DFT results

CdGeNSb (space group P3m1)
functional: PET-OMat-S (machine-learned potential)
volume: 22.9 Å³ per atom

beryllium (space group P6$_{3}$/mmc), +1.6% biaxial strain in the (0001) plane
functional: revPBE
remark: without LO-TO splitting
highest zone-center phonon frequency: 668 cm⁻¹

InSb (space group P63/mmc)
functional: HSE06
calculated band gap: 0.00 eV
measured: InSb (zincblende, F-43m): band gap = 0.18 eV (298 K)

MgCaZnO$_{3}$ (space group P3m1)
functional: PBEsol
lowest optical phonon at the zone centre (negative if imaginary): 72.31 cm⁻¹

rock-salt ZrN (space group Fm-3m)
functional: PBE
lattice constant a: 4.596 Å
density: 7.197 g/cm³
mean distance to the nearest neighbour: 2.298 Å
measured: a = 4.575 Å, density = 7.35 g/cm³ (cubic, theoretical density)

Ca$_{4}$Ag$_{2}$PbBi (space group R-3m)
functional: PET-OMAD-S (machine-learned potential)
bulk modulus: 40 GPa

lead titanate (space group I4/mcm)
functional: PBE0
calculated smallest direct gap: 3.662 eV

LiPO2 (space group P3m1)
functional: HSE06@PBE
calculated smallest direct gap: 3.038 eV

lead iron tantalate (space group Fm-3m)
functional: r2SCAN
largest spin moment on one atom: 3.964 μB
measured: Pb2FeTaO6 (alloy, R3m): ordered moment = 3.08 μB (for Fe, 10 K, neutron powder diffraction)

B2 CoGa (space group Pm-3m), -4.5% biaxial strain in the (001) plane
functional: LDA
remark: doubtful
mean in-plane stress, positive in tension: -6.128 GPa

PdMnSbBi (space group P3m1), +1.5% biaxial strain in the (0001) plane, other dimensions held
functional: PBEsol
net magnetic moment: 0.00 μB per atom

elpasolite Cs2NaYF6 (space group Fm-3m)
functional: PET-OMat-S (machine-learned potential)
bulk modulus: 31 GPa

Sc$_{2}$GaN$_{3}$ (space group P-3m1), -1% biaxial strain in the (0001) plane
functional: PBEsol
volume: 10.4 Å³ per atom

Ga2AlSb3 (space group C2/m), +1% biaxial strain in the (001) plane
functional: r²SCAN+D4
calculated band gap: 0.00 eV

HfNb$_{7}$C$_{2}$N$_{6}$ (space group Pmm2)
functional: r2SCAN
density of states within about 0.4 eV of the Fermi level: 0.409 states/eV per atom

MgBi$_{2}$SnO$_{6}$ (space group Cm), at 5 GPa
functional: HSE06
remark: doubtful: the step to a band edge, which was taken from another method's bands, may not hold here
calculated band gap: 4.05 eV